Computed values

BaSr (P63/mmc) by HSE06 -> density of states within about 0.2 eV of the Fermi energy 1.169 states/eV per atom
MnRh2Ga (Fm-3m), +0.75% uniaxial strain along [001] by BEEF-vdW -> density of states within about 0.2 eV of the Fermi energy 0.698 states/eV per atom, average Fermi velocity 2.345 10⁵ m/s, spin polarisation near the Fermi level 73.91 %, maximum spin magnetic moment on a single atom 3.564 μ_B, energy difference ΔE with respect to the unstrained lattice 0.371 meV per atom, longitudinal stress in uniaxial tension (+) or compression (−) 1.151 GPa
TiPtZnIn (F-43m) by r2SCAN -> atomic volume 16.5 Å^3/atom
Zr2SiGe (Pmn21) by HSE06 -> atomic volume 18.0 Å^3/atom
Ta3Ru (Pm-3n) by HSE06 -> density of states within about 0.2 eV of the Fermi energy 0.476 states/eV per atom
D022 TaPd3 (I4/mmm), biaxially strained by +1.5% in the (001) plane by TM -> density of states within about 0.2 eV of the Fermi energy 0.370 states/eV per atom, average Fermi velocity 5.179 10⁵ m/s, energy difference ΔE with respect to the unstrained lattice 6.801 meV per atom, average in-plane stress (σ_xx + σ_yy)/2 (tensile > 0) 4.660 GPa
LaZrPd2 (P4/mmm) by MACE-MPA-0 (machine-learned potential) -> lowest zone-center optical phonon frequency (negative if imaginary) 48.65 cm-1
La4Ti3O12 (R-3), +0.75% biaxial strain in the (0001) plane by HSE06 -> computed bandgap energy 4.51 eV; vs experiment: unstrained La4Ti3O12 (R-3): band gap = 3.95 eV (powder, diffuse reflectance onset)
LiO (P42/mnm) by PBEsol (remark: without LO-TO splitting) -> highest optical phonon frequency at Γ 880 cm-1; vs experiment: LiO (P63/mmc): highest zone-centre phonon = 788 cm⁻¹ (powder, Raman)
CoPt2Al4 (R-3m) by HSE06 -> density of states within about 0.2 eV of the Fermi energy 0.127 states/eV per atom, modulus of rigidity (Hill average) 93.35 GPa, aggregate Young's modulus Y (VRH) 237.6 GPa, elastic constant C11 308.3 GPa, elastic constant C12 113.7 GPa, elastic constant C13 108.7 GPa
Ge3C (R3m) by PBEsol (remark: without LO-TO splitting) -> highest optical phonon frequency at Γ 616 cm-1
Hg3ZnSe4 (R3m), (11-20) in-plane biaxial strain of +2%, no out-of-plane cell relaxation by MACE-MPA-0 (machine-learned potential) -> lowest zone-center optical phonon frequency (negative if imaginary) 21.72 cm-1